Benchmark for C8H4K2O4 (P21/c)

### Volume
| source | value | notes |
|---|---|---|
| r2SCAN+rVV10 | 11.71 Å³/atom | calculated |
| lab | 12.28 Å³/atom | 293 K, diffraction |